Calculated properties

Within optB86b-vdW, rhombohedral BaTiO<sub>3</sub> [R3m] (uniaxially strained by +1.5% along [11-20]) is found to have a volume of 13.0 Å³/atom. In experiments on unstrained BaTiO3 (R3m), the volume is 12.84 Å³/atom (diffraction).

Within DFT (PBEsol), YLuO<sub>3</sub> [R32] is found to have a static dielectric constant of 15.6.

Y<sub>2</sub>Rh<sub>3</sub>Ge [R-3m] was studied in optB88-vdW, where its volume equals 17.9 Å³/atom.

HfTiOS [R3m] was studied in r2SCAN+rVV10, where its formation energy equals -2.03 eV/atom.

Within HSE03, Ni8Sn [I4/mmm] (-1.5% biaxial strain in the (001) plane) is found to have a magnetic moment of 0.60 μB/atom.

ordered TiS₀.₅Se₀.₅Te [P3m1] was studied in rVV10, where its density equals 5.159 g/cm³, its mean distance to the nearest neighbour equals 2.605 Å, its lattice constant a equals 3.653 Å, its lattice constant c equals 12.87 Å and its mean distance from the Ti site to its 6 nearest neighbours equals 2.661 Å.

Pb<sub>3</sub>Ge<sub>2</sub>Se<sub>2</sub>Te<sub>3</sub> [Imm2] was studied in TPSSh, where its calculated band gap equals 0.83 eV.

Within EAM (force field), Ta<sub>4</sub>CuAl<sub>3</sub> [P3m1] (remark: without LO-TO splitting) is found to have a highest zone-center phonon of 252 cm-1.

Within TASK, Al3SbAs2 [I-4m2] (remark: doubtful) is found to have an electron effective mass of 0.34 m_e.

ZnCd<sub>2</sub>S<sub>2</sub>Se [P1] was studied in HSE06 hybrid DFT (remark: without LO-TO splitting), where its highest zone-center phonon equals 308 cm-1.

Within PET-OMAD-S (machine-learned potential), Ca<sub>2</sub>MgNSb [P4/mmm] is found to have a bulk modulus of 67 GPa.

ordered Sc<sub>0.5</sub>Al<sub>0.5</sub>N [Cmmm] was studied in r2SCAN meta-GGA, where its volume equals 12.8 Å³/atom.

TeO<sub>2</sub> [C2/c] was studied in HSE06+D3(BJ) (remark: without LO-TO splitting), where its highest zone-center phonon equals 724 cm-1. In the lab, TeO2 (P43212) shows a highest zone-centre phonon of 786 cm⁻¹ (single crystal, 85 K, Raman scattering).

Within PET-OMat-S (machine-learned potential), RhAg2Zn4 [I4/mmm] is found to have an elastic constant C44 of 58.47 GPa, a Poisson's ratio (Hill average) of 0.312, a longitudinal speed of sound in a polycrystal of 4.336 km/s, a transverse speed of sound in a polycrystal of 2.267 km/s and an elastic Debye temperature of 295.7 K.

Within PET-OMat-S (machine-learned potential), Mg2Zn2S2SeTe [Pm] is found to have a bulk modulus of 51 GPa.

Within DFT-LDA, Sc<sub>3</sub>Zn<sub>2</sub>Ga [P-3m1] ((0001) in-plane biaxial strain of -1.6%) is found to have a calculated band gap of 0.00 eV.

In<sub>3</sub>GaS<sub>3</sub>Se<sub>3</sub> [R3] ((0001) in-plane biaxial strain of -3%) was studied in SOGGA, where its volume equals 21.7 Å³/atom.

Within GFN1-xTB (tight binding), r-BN [R3m] (uniaxially strained by -1% along [11-20]) is found to have a volume of 9.2 Å³/atom. As measured, unstrained BN (F-43m) has a volume of 5.91 Å³/atom (diffraction).

Pd<sub>9</sub>Ag<sub>2</sub>Au [P-3m1] was studied in WC, where its density of states within about 0.4 eV of the Fermi level equals 1.130 states/eV per atom.

sphalerite-type CdTe ((111) in-plane biaxial strain of -1%) was studied in r2SCAN meta-GGA, where its volume equals 34.8 Å³/atom. In experiments on unstrained CdTe (F-43m), the volume is 34.01 Å³/atom (diffraction).

NbNiSn [F-43m] (under 4.5 GPa) was studied in DFT-LDA, where its lowest optical phonon at the zone centre (negative if imaginary) equals 209.7 cm⁻¹.

SrCuGe<sub>3</sub> [I4mm] was studied in DFT (PBEsol), where its volume equals 19.5 Å³/atom.

Within DD-RSH-CAM, CB<sub>4</sub>Cl<sub>6</sub>O [R3m] is found to have a calculated smallest direct gap of 7.544 eV.

Within HSE06 hybrid DFT, HfAg<sub>5</sub> [P4/mmm] ((001) in-plane biaxial strain of -1%) is found to have a density of states within about 0.2 eV of the Fermi level of 0.433 states/eV per atom, an energy relative to the unstrained cell of 0.884 meV/atom and a mean in-plane stress, positive in tension of -1.052 GPa.

Cu3Ni3Sn2 [Fmmm] (-1.5% biaxial strain in the (100) plane) was studied in DFT (PBEsol) (remark: without LO-TO splitting), where its highest zone-center phonon equals 258 cm-1.

Mg<sub>2</sub>ZnN<sub>2</sub> [C2/m] was studied in optB88-vdW, where its volume equals 13.7 Å³/atom.

Within PET-OMat-S (machine-learned potential), TaTiHf3NbSi4 [Pm] is found to have a transverse speed of sound in a polycrystal of 3.266 km/s and an elastic Debye temperature of 420.4 K.

Within HSEsol, CdAlSiN<sub>3</sub> [P2<sub>1</sub>] (+3% biaxial strain in (100), no Poisson relaxation) is found to have a lowest optical phonon at the zone centre (negative if imaginary) of 109.3 cm⁻¹.

Within SevenNet-l3i5 (machine-learned potential), Er<sub>2</sub>BiTe [R-3m] is found to have an elastic constant C44 of 40.39 GPa, a Poisson's ratio (Hill average) of 0.327, a longitudinal speed of sound in a polycrystal of 2.946 km/s, a transverse speed of sound in a polycrystal of 1.493 km/s and an elastic Debye temperature of 160.5 K.

Within r2SCAN meta-GGA, MgZn3O4 [Cmmm] (-2.4% uniaxial strain along [100]) is found to have a lattice constant a of 5.875 Å, a lattice constant b of 8.619 Å, a lattice constant c of 3.022 Å, a density of 6.173 g/cm³, a mean distance to the nearest neighbour of 2.104 Å and a shortest distance from O to its first shell of neighbours of 2.093 Å.

HgZn<sub>4</sub>S<sub>4</sub>Se [Imm2] was studied in DFT (PBEsol) (remark: doubtful), where its static dielectric constant equals 11.8.

Within r2SCAN+D3(BJ), wurtzite ZnSe is found to have a calculated smallest direct gap of 1.924 eV. When it is measured, the band gap is 2.8 eV (wurtzite, 300 K, direct).